DFT results

AuSbO4 (C2/c) / MACE-MPA-0+D3(BJ) (machine-learned potential) / K$_{0}$: 36 GPa
Ge1 Si2 (C2/m), (1 1 0) slab, H-capped slab of thickness 11.1 Å / GLLB-SC / theoretical bandgap: 1.91 eV
titanium monoboride (TiB) (Pnma), (0 0 1) slab, 9.0 Å thin film / DFT (PBE) / average DOS within approximately ±0.2 eV of the Fermi level: 0.710 states/eV per atom
rock-salt BaO (Fm-3m), (001) surface, 8.4 Å film / HSE06 hybrid DFT / ionization potential (IP): 3.84 eV; vs experiment: BaO (Fm-3m): ionisation energy 5 eV (photoemission threshold)
Co4GeSi3 (R3), Ga substituting for Ge, 1 in 4 / PET-OMat-S (machine-learned potential) / ΔE$_{sub}$: -0.30 eV
zinc-blende GaP (F-43m), (110) surface, 9.6 Å film / PBEsol+D3 / electron affinity: 4.47 eV; vs experiment: electron affinity 3.74 eV ((110) face, photoemission ionisation energy less the band gap)
clausthalite (lead selenide), (1 1 0) slab, 8.7 Å thin film / HSE06@PBE / ionization potential (IP): 4.91 eV
Pb3 Si1 Sn4 (Cm) / DFT (PBEsol) / volume per atom: 35.0 Å^3/atom
ordered Ge$_{0.75}$Si$_{0.25}$O$_{2}$ (C2), indium dopant on a germanium site (In$_{Ge}$) (site 2 of 2), 1/6 substitution / DFT-LDA / net spin magnetisation per cell: 1 μB / largest on-site spin moment: 0.418 μB
L21 LuAu$_{2}$In, neutral lutetium-on-indium antisite (Lu$_{In}$), 32 atoms/cell / DFT (PBE) / average DOS within approximately ±0.4 eV of the Fermi level: 0.393 states/eV per atom
Au1 Cr1 O2 (C2/m) / DFT (PBE) / largest on-site spin moment: 2.906 μB
AgSbBr4 (P2/m), sheet, 3 layers / PBE+D3(BJ) / ionization potential (IP): 6.03 eV